Simulation summary

SmNi4Si (space group Cmmm), (110) surface by RPBE -> activation barrier Ea for dissociating gaseous CO on the surface, calculated with the RPBE functional 0.00 eV, dissociation barrier of adsorbed CO (RPBE) 1.27 eV, RPBE transition-state energy for CO dissociation -0.71 eV, RPBE E_ads(CO, molecular) -1.98 eV, RPBE energy of CO fragments coadsorbed on neighboring sites -2.41 eV
SnTa₂O₇ (space group I4̄m2) by r2SCAN+rVV10 -> formation energy per atom -2.72 eV atom⁻¹
atom of mercury dislodged from its site in an AlAs lattice held at −1.6% strain by VASP (LDA) -> threshold displacement energy 9.07 eV, critical electron energy for knock-on displacement 542 keV, Frenkel defect energy 4.22 eV, volume change due to lattice relaxation around the pair -9.71 Å^3
HfO2: monoclinic HfO2 with 1 Mg and 1 O added, in charge state +2, structure e8fab4 by our DFT code (PBEsol) -> total energy change from the initial state 0.06 eV
Ca2SiS4 (space group Fd-3m) by r2SCAN -> average volume per atom 22.5 Å3/atom
Sr2CuO4 (space group I4/mmm) by r2SCAN -> magnetic moment 0.00 μB/atom
TlPb2O2Br (space group Cmcm) by HSE06+D3 -> calculated minimum direct energy gap 2.89 eV, volumetric mass density 7.47 g/cm3, formation energy with respect to competing phases 78 meV atom⁻¹
YNiRuGe₂ (space group I4̄m2) by r2SCAN -> volumetric mass density 7.84 g/cm3, formation energy with respect to competing phases 26 meV atom⁻¹, cohesive energy 5.25 eV atom⁻¹, DOS at the Fermi level 0.45 per eV per atom
Y₃MgNi₂Cu (space group Pmmn) by r2SCAN (remark: the magnetic order is undecided) -> maximum local magnetic moment 0.20 μB, saturation magnetization 0.03 T, unsigned degree of spin polarisation at EF 10 %, E(lowest non-FM order) − E(FM) 0.0 meV per magnetic atom
half-Heusler NbCoSb (space group F-43m) by r2SCAN -> maximum local magnetic moment 0.62 μB, saturation magnetization 0.22 T, unsigned degree of spin polarisation at EF 92 %, E(lowest non-FM order) − E(FM) 21 meV per magnetic atom
tantalum-doped MoS₂ containing 15 mol% MoSe₂, with a dopant concentration of 10^20.5 cm⁻³, after growth in 10^−3 bar of hydrogen at 850 °C and anion share 0.6 followed by annealing at 775 °C by our DFT code (r2SCAN) (remark: hydrogen from H2 or its compound with the anion, whichever gives it the lower chemical potential) -> log10 of the hole concentration in cm⁻³ 20.50, dopant supersaturation -0.142 eV
B2 AgCd, (210) slab by r2SCAN -> work function φ 4.08 eV
Ti2Nb4O2N5 (space group P-3m1), (0001) surface by r2SCAN -> work function φ 5.14 eV
pyrochlore bismuth pyrotitanate by r2SCAN -> calculated minimum direct energy gap 3.06 eV; vs expt.: band gap = 2.8 eV (pyrochlore, approximate)
Ba₂YInSe₅ (space group Cmc2₁) by HSE06 -> calculated energy gap 2.04 eV; vs expt.: band gap = 2.31 eV (powder, diffuse reflectance)
LaIr2Al2 (space group P4/nmm), (103) surface by PBE -> surface energy σ 1.42 J m-2